VCo4Ga3 in I4/mmm was studied in r²SCAN+SOC, where its calculated band gap equals 0.00 eV.
Within DFT (r2SCAN), gamma-titanium aluminide (+4.5% shear strain between [110] and [001]) is found to have a mean distance to the nearest neighbour of 2.778 Å, a shortest distance from Ti to its first shell of neighbours of 2.778 Å and a longest distance from Ti to its first shell of neighbours of 2.906 Å.
Measurements on HfO2 (P21/c) find a volume of 11.53 Å³/atom (diffraction). Within DFT (PBEsol), hafnia in Pbcn, #60 is found to have a volume of 12.1 Å³ per atom.
Within DFT (r2SCAN), Pb4GeS5 in I4, #79 is found to have an energy of formation of -0.56 eV per atom.
Cd2Mg2S3Te in R3m, #160 was studied in DFT (PBEsol), where its lattice constant a equals 4.188 Å, its lattice constant c equals 41.26 Å, its density equals 3.953 g/cm³ and its mean distance to the nearest neighbour equals 2.524 Å.
PtTa in Pmma, #51 was studied in hybrid DFT (HSE06), where its energy of formation equals -0.74 eV per atom.
Within DFT (PBEsol), Sc4Sb3Se in Pmm2, #25 is found to have an energy of formation of -1.13 eV per atom.
Within PBEsol+DMFT, VGaMn3Se8 in R3m, #160 (+1% biaxial strain in the (0001) plane) is found to have a calculated band gap of 0.00 eV.
Co3Ni in P4/mmm, #123 was studied in DFT (PBEsol), where its volume equals 10.6 Å³ per atom.
In3AlP2Sb2 in Amm2 was studied in PET-MAD-S 1.6 (machine-learned potential), where its volume equals 28.6 Å³ per atom.
As measured, MoO3 (orthorhombic alpha-MoO3, Pnma) has a smallest direct gap of 3.2 eV (nanostructure, diffuse reflectance spectroscopy). Within hybrid DFT (HSE06), MoO3 in Cc is found to have a calculated smallest direct gap of 3.506 eV and a median energy of the optical transitions of 6.034 eV.
Within DFT (PBEsol), Sn3AlSc12 in P4/mmm, #123 is found to have an energy of formation of -0.42 eV per atom.
Within DFT (PBEsol), Ti2Ge in I4/mcm, #140 is found to have an energy of formation of -0.63 eV per atom.
Mo5NbTi in Fmm2, #42 was studied in DFT (r2SCAN), where its density of states within about 0.2 eV of the Fermi level equals 0.796 states/eV per atom.
As measured, Ca2CuO3 (Immm) at ambient pressure has a band gap of 1.7 eV (electron spectroscopy). dicalcium cuprate in Immm, #71 (at 20 GPa) was studied in hybrid DFT (HSE06), where its calculated band gap equals 0.00 eV.
PtNiAl2 in P4/mmm (P4/mmm order with 33% unlike pairs) was studied in DFT (r2SCAN), where its density equals 9.779 g/cm³ and its mean distance to the nearest neighbour equals 2.539 Å.
Within DFT (r2SCAN), Mg4KAs3 in R-3m, #166 (on the lattice of KMg4Sb3) is found to have a calculated band gap of 0.70 eV.
Within PET-OMat-S (machine-learned potential), Ni4MnCo in Pm, #6 (remark: without LO-TO splitting) is found to have a top optical phonon of 289 cm⁻¹.
Ti5NbCu6 in Immm was studied in DFT (r2SCAN), where its density of states within about 0.4 eV of the Fermi level equals 0.946 states/eV per atom.
PdSe6Br2 in P-1 was studied in rev-vdW-DF2, where its bulk modulus equals 21 GPa.
Within DFT (PBEsol), InAg4La in Cmmm, #65 is found to have an energy of formation of -0.25 eV per atom.
rhombohedral TaBiBa2O6 (at 6 GPa) was studied in vdW-DF-cx, where its volume equals 15.0 Å³ per atom.
LiCu3Au4 in I4/mmm, #139 was studied in MACE-MPA-0 (machine-learned potential) (remark: without LO-TO splitting), where its top optical phonon equals 364 cm⁻¹.
Within DFT (LDA), SnCoMg2 in P63/mmc, #194 (+0.5% biaxial strain in the (0001) plane) is found to have a calculated band gap of 0.00 eV.